Computed values

AlB2-type YB₂ (space group No. 191) / GGA-PBEsol / resistivity at 300 K 12.9 μΩ cm [experiment: resistivity = 39 μΩ cm (300 K)]